First-principles data

We ran PET-OMAD-S (machine-learned potential) on SnSi5 (space group I-4m2) (+1.5% [001] uniaxial strain) and found that its atomic volume is 22.2 Å³ per atom.
We ran SevenNet-l3i5 (machine-learned potential) on GaBiS4 (space group Cmmm) and found that its atomic volume is 23.3 Å³ per atom.
When AlNi (space group R-3m) is calculated with HSE06, the atomic volume is 12.3 Å³ per atom. Measurements on AlNi (Pm-3m) find a volume of 11.96 Å³/atom (diffraction).
When ordered Cd0.5Zn0.5S0.5Se0.5 (space group P-6m2) is calculated with HISS+SOC, the atomic volume is 19.6 Å³ per atom.
When Rb2K3AgO2Te (space group Pmm2) is calculated with AM05, the atomic volume is 31.8 Å³ per atom.
We ran r2SCAN+D3(BJ)-ATM+SOC on ordered Ta2Ga0.5Al0.5C (space group P-6m2) and found that its atomic volume is 14.1 Å³ per atom.
We ran AM05 on CaSc2Pt3 (space group P4/mmm) and found that its atomic volume is 18.4 Å³ per atom.
When ordered ZnSe0.5S0.5 (space group P-4m2) is calculated with PBEsol, the atomic volume is 20.8 Å³ per atom.
We ran PET-OMat-S (machine-learned potential) on AgAlSe2 (space group P-4m2) and found that its atomic volume is 25.2 Å³ per atom. In the lab, AgAlSe2 (I-42d) shows a volume of 23.83 Å³/atom (diffraction).
When GaAl2As2Sb (space group P3m1) is calculated with PBEsol, the atomic volume is 24.8 Å³ per atom.
When Rh5Ni (space group P4/mmm) (-2% [001] uniaxial strain) is calculated with r2SCAN, the atomic volume is 13.1 Å³ per atom.
We ran PBEsol on Ag2AsPN4 (space group I-4) and found that its atomic volume is 11.7 Å³ per atom.